DFT results

- tetragonal ScRuNiSi₂ in I4̄m2, (100) face, thickness t = 5.8 Å: DFT (r2SCAN) mean nearest-neighbour (NN) spacing 2.392 angstrom, film thickness t from the outermost nuclear positions 4.089 angstrom, closest atom–atom distance 2.246 angstrom
- La2Ga2Te2SeS in Pm: DFT (r2SCAN) formation energy from the elements -1.39 eV atom⁻¹
- tetragonal Zr₃MoRh₂ in P4/mmm, neutral Vac_Rh, 24-atom cell, μ_i = μ_i(pure element): DFT (PBEsol) formation energy 2.56 eV
- β-strontium orthosilicate in P2₁/c, Cd_Si, 1 in every 4 substituted: hybrid DFT (HSE06) (remark: doubtful: two programs disagree under PBEsol) substitution energy E_sub 11.28 eV
- rhombohedral Mg₄PdZn₂ in R3̄m, In_Mg (7-fold site), 1 in every 16 substituted: MS-B86bl electronic DOS in a window of about ±0.4 eV centered on the Fermi energy 0.325 states/eV per atom
- Au6Cu5 in Immm, Ag substituting for Au (next to 5 Au and 6 Cu), 1 in 18: DFT (LDA) (remark: doubtful: the cells may differ in a second way, such as a distortion that only some of them made, so their differences needn't come from the stated change) electronic DOS in a window of about ±0.4 eV centered on the Fermi energy 0.289 states/eV per atom
- orthorhombic Ca₂Au₃Ag in Fmmm: DFT (r2SCAN) cell volume per atom 22.8 Å^3/atom
- tetragonal La₃YGa₄ in P4/mmm, neutral Vac_Y, simulation box of 32 atoms: DFT (PBEsol) electronic DOS in a window of about ±0.4 eV centered on the Fermi energy 0.726 states/eV per atom
- wolframite-type nickel molybdate, Cd_Ni, 1 in every 4 substituted: hybrid DFT (HSE06) (remark: not the ground state) calculated widest gap in the density of states around E_F 3.446 eV, calculated gap between the highest occupied and lowest unoccupied levels 3.446 eV, net spin magnetisation per cell 6 μ_B, largest local magnetic moment (spin contribution) 1.760 μ_B; vs experiment: undoped NiMoO4 (P2/c): band gap = 1.7 eV (polycrystal, 295 K, optical reflectance edge)
- triclinic SrMg₂Bi₂ in P1̄, Y_Sr, 1 in every 5 substituted: DFT (LDA) (remark: doubtful: it includes the strain energy of another functional's geometry) substitution energy E_sub 1.40 eV
- Au₃SnBi₃, (101̄1) slab, thickness ≈ 14 Å, indices referred to the ordered cell, Sb substituted for the outermost Bi: DFT (r2SCAN) electronic DOS in a window of about ±0.2 eV centered on the Fermi energy 0.372 states/eV per atom
- WMoTe4 in Cmm2: r²SCAN+rVV10 formation energy from the elements -0.18 eV atom⁻¹
- Ba2ScBiO6 in R-3, neutral Ba vacancy, 30-atom cell: DFT (PBEsol) average nearest-neighbor outward relaxation at the defect site 0.056 angstrom, largest displacement of a host atom 0.192 angstrom
- rhombohedral FrLuSe₂ in R3̄m, (112̄0) face, thickness t = 6.2 Å: hybrid DFT (HSE06) electron affinity 2.05 eV
- MgNiO2 in Pmmm, Cu substituting for Ni, 1 in 8: hybrid DFT (HSE06) substitution energy E_sub 2.05 eV
- tetragonal ScNbPd₁₄ in P4/mmm, Li_Pd (site 2 of 5), 1 in every 28 substituted: hybrid DFT (HSE06) electronic DOS in a window of about ±0.4 eV centered on the Fermi energy 0.552 states/eV per atom